Simulation summary

PET-OMAD-S (machine-learned potential) run on Ge4SSe3 (P4/mmm) finished: formation energy = -0.24 eV per atom
MACE-MPA-0 (machine-learned potential) run on BiP (R3m) finished: volume = 26.4 Å³ per atom
DFT-PBE run on HfZrSi2O8 (C222), [100] axis strained uniaxially by -0.5% finished: lowest optical phonon at the zone centre (negative if imaginary) = 100.2 cm⁻¹
DFT (r2SCAN) run on Mn2NH (R-3m), using the Mn2NF cell parameters finished: calculated band gap = 0.00 eV
DFT (LDA) run on IrCoGeSi (P21), [001] axis strained uniaxially by -2% (remark: doubtful: the average over energy may be far from the value at the Fermi level itself, and can even change the other way) finished: density of states within about 0.2 eV of the Fermi level = 0.348 states/eV per atom
PBEsol+D3(BJ) run on Ga2AlN3 (P63mc) finished: formation energy = -0.99 eV per atom
MACE-MPA-0 (machine-learned potential) run on Pb3SnRu2O9 (P4/mmm) finished: volume = 13.3 Å³ per atom
DFT (r2SCAN) run on Ru2GeSi (P4/mmm), +2% biaxial strain in the (110) plane finished: strain normal to the (110) plane = -2.051 %
PET-OMat-S (machine-learned potential) run on LaNiSnH2 (P63/mmc), [0001] axis strained uniaxially by +3% finished: energy relative to the unstrained cell = 2.356 meV/atom, uniaxial stress, positive in tension = 1.359 GPa
hybrid DFT (HSE06) run on Pb3HfTi2O9 (Cm) finished: calculated smallest direct gap = 3.796 eV
DFT-PBE run on Rb3Au3Sb2 (R-3m) finished: calculated smallest direct gap = 1.208 eV
DFT-PBE run on MgZn3O4 (P3m1), -0.75% biaxial strain in the (10-10) plane finished: strain normal to the (10-10) plane = 0.786 %
MACE-MPA-0 (machine-learned potential) run on MgHfFe2Pt2 (Imm2), +2% biaxial strain in the (001) plane finished: energy relative to the unstrained cell = 9.092 meV/atom, mean in-plane stress, positive in tension = 4.461 GPa
DFT (r2SCAN) run on HfZrTa2O8 (Pm), -4.5% strain along [100], no Poisson relaxation finished: mean distance to the nearest neighbour = 2.046 Å, shortest distance from Hf to its first shell of neighbours = 2.044 Å, longest distance from Hf to its first shell of neighbours = 2.179 Å
DFT-PBEsol run on beta-NiAl finished: density of states within about 0.2 eV of the Fermi level = 0.414 states/eV per atom, shear modulus (Hill average) = 78.18 GPa, Young's modulus (Hill average) = 204.1 GPa, elastic constant C11 = 223.9 GPa, elastic constant C12 = 149.7 GPa, elastic constant C44 = 128.1 GPa [measured: shear modulus = 70 GPa (single crystal, aggregate average of measured single-crystal constants), Young's modulus = 206 GPa (B2), C11 = 199 GPa, C12 = 143.2 GPa (B2), C44 = 116.8 GPa (single crystal)]
DFT (r2SCAN) run on Zr2NTe (Pmm2), +1.5% biaxial strain parallel to (100) finished: calculated band gap = 0.00 eV